Computed values

Formula & Symmetry & Case & Method & Result & expt. \\
\hline
Cr$_2$Co$_4$O$_9$ & P$\bar{3}$c1 & - & HSE06 & theoretical band gap 3.37 eV & - \\
BeZnSnGeAs4 & I-4 & - & r²SCAN & net magnetic moment 0.00 μB/atom & - \\
Co$_2$CaO$_4$ & P2$_1$/m & - & r²SCAN & electronic permittivity by r2SCAN 5.76 & - \\
PbDyBi3Si3O13 & P21 & - & r²SCAN & volume 13.5 Å³/atom & - \\
ThCr2Si2-type Ru$_2$BaAs$_2$ & - & - & Meep, on r2SCAN & wire-grid extinction ratio at 365 nm 16.8 dB; wire-grid transmittance at 365 nm 65 % & - \\
Co$_6$Mn$_2$TiSi$_3$ & Immm & - & r²SCAN & shear modulus 125 GPa; Young's modulus 316 GPa & - \\
ZnCu$_2$GeSe$_4$ & I$\bar{4}$ & - & HSE06 & theoretical least direct gap 1.05 eV; theoretical band gap with spin-orbit coupling 0.98 eV & band gap = 1.38 eV (powder, diffuse reflectance) \\
Na2Li2B2O5 & Cmcm & - & r²SCAN & formation energy -2.39 eV/atom & - \\
SrPt2As2 & Pbcn & - & HSE06 & volume 21.9 Å³/atom & - \\
Au$_2$CuO$_4$ & I4$_1$/a & - & HSE06 & net magnetic moment 0.14 μB/atom & - \\
NbTi$_2$FeO$_8$ & Amm2 & - & r2SCAN+U, with PBEsol+U's ε∞ & static dielectric constant 123.3 & - \\
TiSc$_3$N$_4$ & Pm$\bar{3}$m & element: Ti & r2SCAN, harmonic & lowest optical phonon at Γ (negative if imaginary) by r2SCAN 224 cm⁻¹; highest phonon at Γ without the LO shift by r2SCAN 578 cm⁻¹; lowest phonon among the waves that double the cell (negative if imaginary) by r2SCAN 171 cm⁻¹; most imaginary phonon (negative, or 0 if there is none) by r2SCAN 0 cm⁻¹; top of the phonon spectrum by r2SCAN 673 cm⁻¹; mean phonon frequency by r2SCAN 389 cm⁻¹ & - \\
YCo3O6 & C2/c & - & HSE06 & theoretical band gap 4.18 eV & - \\
SnZn$_2$SeSCl$_4$ & Pcca & - & an independent-particle absorption spectrum (r2SCAN+rVV10, shifted to HSE06's gap) & theoretical height of the onset of absorption above the band gap 0.30 eV; birefringence at 589 nm 0.001; refractive index at 589 nm 2.13 & - \\
Ca3P2F4 & Pmm2 & - & r²SCAN & bulk modulus 71 GPa & - \\
Al$_2$CoHf & Cmcm & (130) surface, spin-unpolarized & r²SCAN & work function 4.19 eV & - \\
In2GaN3 & Cmc21 & - & r2SCAN+rVV10 & volume 13.9 Å³/atom & - \\
Ti$_2$AgGdO$_6$ & Cmc2$_1$ & - & r²SCAN & lowest optical vibration at Γ 45 cm⁻¹ & - \\
Mg17HgSi9 & R3 & - & r²SCAN & net magnetic moment 0.00 μB/atom & - \\
DyScZn2Ga2 & P3m1 & - & PBEsol & bulk modulus 89 GPa & - \\
BiGe2O6 & P-31m & - & G₀W₀@r2SCAN & narrowing of the bands at the Fermi level by G0W0 from r2SCAN -11 %; occupied bandwidth by G0W0 from r2SCAN 11.46 eV; quasiparticle weight Z at the Fermi level by G0W0 from r2SCAN 0.60 & - \\
Pd$_6$CeO$_8$ & Pm$\bar{3}$ & - & HSE06 & theoretical least direct gap 0.62 eV & - \\
TiMg$_2$B$_6$ & Pbam & (011) surface & r²SCAN & surface energy 2.30 J/m2 & - \\
TiP$_2$Se$_6$ & R3 & - & r2SCAN+rVV10 & density 4.18 g/cm³; energy above competing phases -39 meV/atom; cohesive energy 3.64 eV/atom & - \\